compound	space group	case	theory	remark	result	observed
Pb3ZrTi2O9	#99	-	LAK	doubtful: it includes the strain energy of another functional's geometry	formation enthalpy -2.71 eV atom⁻¹	-
OsFe5Pt2	Cmmm	-	DFT (r2SCAN)	-	near-Fermi-level density of states (DOS, window half-width ≈ 0.2 eV) 1.081 states/eV per atom; spin polarization P close to the Fermi level -23.68 %; largest single-site spin moment (m_max) 3.045 Bohr magnetons	-
C54 TiSi2	-	pressure: 6 GPa	revPBE	-	mean atomic volume 13.7 Å³/atom	TiSi2 (Fddd) at ambient pressure: volume 14.14 Å³/atom (diffraction)
fcc Rh	-	-	DFT-PBEsol	-	Debye temperature derived from elastic moduli 518.2 K	Debye temperature 480 K (low-temperature value)